Calculations on GdCoPbSi$_2$ (space group Aem2) (at 5 GPa) with r2SCAN yield a magnetic moment of 1.4 μB per atom.
With PBEsol+SOC, we obtain for NbNi7 (space group Fm-3m) (remark: doubtful) a density of states within about 0.2 eV of the Fermi level of 1.357 states/eV per atom, a largest spin moment on one atom of 0.052 μB and a largest orbital moment on one atom, in size of 0.007 μB.
With MACE-MPA-0 (machine-learned potential), we obtain for IrPtCo3Al5 (space group P4mm) a bulk modulus of 205 GPa.
With LDA, we obtain for TiMo$_3$W$_2$PtAl (space group Pm) a density of states within about 0.2 eV of the Fermi level of 1.034 states/eV per atom.
With PBEsol, we obtain for KScTe$_2$ (space group P6$_3$/mmc) a density of 4.483 g/cm³, a mean distance to the nearest neighbour of 3.059 Å, a lattice constant a of 4.232 Å, a lattice constant c of 16.20 Å and a mean distance from the K site to its 6 nearest neighbours of 3.452 Å.
Calculations on Hf$_2$SnSiO$_8$ (space group P2/m) with PBEsol yield a hole mass (harmonic mean over directions) of 1.831 m_e.
With MS2, we obtain for MgSc$_2$Ir (space group P4/mmm) (+1% biaxial strain in the (110) plane, other dimensions held) a density of states within about 0.2 eV of the Fermi level of 0.576 states/eV per atom and a mean Fermi velocity of 4.094 10⁵ m/s.
With PBEsol, we obtain for Rh$_3$AgCu$_2$Al$_2$ (space group Pmmm) (+1.6% uniaxial strain along [010]) a density of states within about 0.2 eV of the Fermi level of 0.376 states/eV per atom, an energy relative to the unstrained cell of 2.428 meV/atom and a uniaxial stress, positive in tension of 3.649 GPa.
With LDA, we obtain for CrPt6Cu (space group Fm-3m) (at 6 GPa) a magnetic moment of 0.2 μB per atom.
Calculations on Nb$_3$Si$_5$C$_8$ (space group P3m1) (at 6 GPa) with SevenNet-l3i5 (machine-learned potential) yield a volume of 12 Å³ per atom.
With PBEsol, we obtain for RhAlCu$_2$ (space group Pmm2) a density of states within about 0.2 eV of the Fermi level of 0.408 states/eV per atom.
With r2SCAN, we obtain for Rb$_3$TaSeTe$_3$ (space group Cm) (Cm order with 47% unlike pairs) (remark: doubtful: the cells may differ in a second way, such as a distortion that only some of them made, so their differences needn't come from the stated change) an energy relative to the R3m order of 3.159 meV/atom.
With PBEsol, we obtain for Ni$_8$Cd (space group I4/mmm) (remark: without LO-TO splitting) a highest zone-center phonon of 279 cm⁻¹.
With MS-PBEl, we obtain for Ti$_2$GaSi (space group P6$_3$/mmc) (remark: doubtful: it includes the strain energy of another functional's geometry) a formation energy of -0.3 eV per atom.
Calculations on Mn$_3$Fe$_2$Co$_2$ (space group R3m) (+1% biaxial strain in the (0001) plane) with PBEsol yield a volume of 10 Å³ per atom.
With HSE06, we obtain for In$_6$GaAs$_2$Sb$_5$ (space group R3m) (remark: doubtful: it includes the strain energy of another functional's geometry) a formation energy of -0.2 eV per atom.
With HSE06, we obtain for ZnSiCl6 (space group R-3) a density of 3.047 g/cm³, a mean distance to the nearest neighbour of 2.252 Å, a lattice constant a of 5.999 Å, a lattice constant c of 16.06 Å and a mean distance from the Zn site to its 6 nearest neighbours of 2.500 Å.
With r2SCAN, we obtain for TiWS3Se (space group R3m) a calculated band gap of 0.0 eV.
With LDA, we obtain for K$_3$Ba$_6$SbAs$_2$O$_3$ (space group C2/m) a hole mass (harmonic mean over directions) of 0.174 m_e.
Calculations on BeAg2SiTe4 (space group I-42m) with PBEsol yield a formation energy of -0.1 eV per atom.
Calculations on GdOH (space group R$\bar{3}$m) (+1.5% biaxial strain in the (0001) plane) with r2SCAN yield a magnetic moment of 2.3 μB per atom.
Calculations on Ba$_2$ScO$_4$ (space group I4/mmm) with r2SCAN yield a lattice constant a of 4.169 Å, a lattice constant c of 13.35 Å, a density of 5.493 g/cm³ and a mean distance to the nearest neighbour of 2.255 Å.
With LDA, we obtain for CsRb$_2$I$_3$Br$_6$ (space group C2/m) a calculated band gap of 1.8 eV.
Calculations on BaFeS$_2$O$_8$ (space group P$\bar{3}$m1) with PBEsol yield a magnetic moment of 0.3 μB per atom.
With r2SCAN, we obtain for Cd$_2$Ge$_2$PBi$_2$As (space group P1) (P1 order with 67% unlike pairs) a volume of 29 Å³ per atom.
With DD-RSH-CAM, we obtain for Li$_3$TaO$_4$ (space group I$\bar{4}$3m) a calculated smallest direct gap of 7.585 eV and a median energy of the optical transitions of 12.78 eV. Measurements on Li3TaO4 (alloy, Fm-3m) find a smallest direct gap of 4.95 eV (diffuse reflectance).
With AM05, we obtain for double perovskite Sr$_2$AlNbO$_6$ (+3% biaxial strain in the (001) plane, other dimensions held) (remark: doubtful) a hole mass (harmonic mean over directions) of 1.203 m_e.
Calculations on PbCu$_2$O$_3$ (space group Cmmm) (on the lattice of CaCu2O3) with PBEsol+DMFT yield a calculated band gap of 0.7 eV.
With r2SCAN, we obtain for SrMg2Ti2O7 (space group P1) a volume of 11 Å³ per atom.
With GFN1-xTB (tight binding), we obtain for SnGe (space group Amm2) a volume of 20 Å³ per atom.
With HISS, we obtain for Mn$_4$FePtPd$_4$ (space group P4mm) (on the lattice of Mn4FePtNi4) a density of states within about 0.2 eV of the Fermi level of 0.254 states/eV per atom, a spin polarisation near the Fermi level of -18.26 % and a largest spin moment on one atom of 4.375 μB.
With r2SCAN, we obtain for Y$_4$H$_{11}$F (space group Cm) a calculated smallest direct gap of 1.937 eV.